- ZrTi4O10 (space group P-3m1): rVV10 (remark: without LO-TO splitting) highest phonon wavenumber at q = 0 (without LO–TO splitting) 617 cm⁻¹
- Hg3STe2 (space group Imm2): Stillinger-Weber (force field) (remark: without LO-TO splitting) highest phonon wavenumber at q = 0 (without LO–TO splitting) 329 cm⁻¹
- AlB2-type VB2 (space group P6/mmm), -1.6% biaxial strain in the (0001) plane: LDA (remark: without LO-TO splitting) highest phonon wavenumber at q = 0 (without LO–TO splitting) 1013 cm⁻¹
- hexagonal AuBiO₂ (space group P6₃/mmc): PBEsol (remark: without LO-TO splitting) highest phonon wavenumber at q = 0 (without LO–TO splitting) 634 cm⁻¹
- triclinic C₄H₅AsO₄S (space group P-1): rVV10 (remark: without LO-TO splitting) highest phonon wavenumber at q = 0 (without LO–TO splitting) 3092 cm⁻¹
- orthorhombic KMn₂F₇ (space group Cmmm): PET-OMat-S (machine-learned potential) (remark: without LO-TO splitting) highest phonon wavenumber at q = 0 (without LO–TO splitting) 558 cm⁻¹
- tetragonal Fe₅Pt₄Co (space group P4/mmm): PBEsol (remark: without LO-TO splitting) highest phonon wavenumber at q = 0 (without LO–TO splitting) 266 cm⁻¹
- tetragonal Lu₃Ru₂Al (space group P4/mmm): PET-OMAD-S (machine-learned potential) (remark: without LO-TO splitting) highest phonon wavenumber at q = 0 (without LO–TO splitting) 232 cm⁻¹
- U2PdC2 (space group I4/mmm): LDA (remark: without LO-TO splitting) highest phonon wavenumber at q = 0 (without LO–TO splitting) 573 cm⁻¹
- tetragonal HfSiSe (space group P4/nmm), +2% biaxial strain in the (100) plane, other dimensions held: PET-OMat-S (machine-learned potential) (remark: without LO-TO splitting) highest phonon wavenumber at q = 0 (without LO–TO splitting) 325 cm⁻¹
- cubic Zr₂PdZn (space group Fm-3m): PET-MAD-S 1.6 (machine-learned potential) (remark: without LO-TO splitting) highest phonon wavenumber at q = 0 (without LO–TO splitting) 180 cm⁻¹
- tetragonal Tl₂AsBi (space group I-42d): SevenNet-0 (machine-learned potential) (remark: without LO-TO splitting) highest phonon wavenumber at q = 0 (without LO–TO splitting) 158 cm⁻¹
- cubic In₄SnTe₄ (space group Pa-3): PBEsol (remark: without LO-TO splitting) highest phonon wavenumber at q = 0 (without LO–TO splitting) 187 cm⁻¹
- hexagonal LaAuPb (space group P6₃mc): PBEsol (remark: without LO-TO splitting) highest phonon wavenumber at q = 0 (without LO–TO splitting) 136 cm⁻¹
- tetragonal Sc₂GaAlN₄ (space group I-4), +3% uniaxial strain along [110], other dimensions held: PBEsol (remark: without LO-TO splitting) highest phonon wavenumber at q = 0 (without LO–TO splitting) 613 cm⁻¹
- UNi4Al (space group F-43m): r2SCAN (remark: without LO-TO splitting) highest phonon wavenumber at q = 0 (without LO–TO splitting) 376 cm⁻¹
- FePdN2 (space group I-42d): PET-OMat-S (machine-learned potential) (remark: without LO-TO splitting) highest phonon wavenumber at q = 0 (without LO–TO splitting) 753 cm⁻¹
- 36H-SiC (space group P3m1): PBEsol (remark: without LO-TO splitting) highest phonon wavenumber at q = 0 (without LO–TO splitting) 949 cm⁻¹; vs lab value: SiC (3-layer polytype, F-43m): highest zone-centre phonon 795 cm⁻¹ (Raman)
- tetragonal Mg₃Au₄Ga (space group P4/mmm): HSE06 (remark: without LO-TO splitting) highest phonon wavenumber at q = 0 (without LO–TO splitting) 259 cm⁻¹
- hexagonal Na₂AgAuTe₂ (space group P-6m2): HSE06 (remark: without LO-TO splitting) highest phonon wavenumber at q = 0 (without LO–TO splitting) 165 cm⁻¹
- tetragonal Ba₄PbO₅ (space group I4/m): MACE-MPA-0 (machine-learned potential) (remark: without LO-TO splitting) highest phonon wavenumber at q = 0 (without LO–TO splitting) 276 cm⁻¹
- rhombohedral V₆C₃O (space group R3): GFN1-xTB (tight binding) (remark: without LO-TO splitting) highest phonon wavenumber at q = 0 (without LO–TO splitting) 523 cm⁻¹
- MgCdHgSe3 (space group C2221): PBEsol (remark: without LO-TO splitting) highest phonon wavenumber at q = 0 (without LO–TO splitting) 284 cm⁻¹
- tetragonal UWN₄ (space group P4/mmm), +0.5% biaxial strain in the (001) plane: PBEsol (remark: without LO-TO splitting) highest phonon wavenumber at q = 0 (without LO–TO splitting) 725 cm⁻¹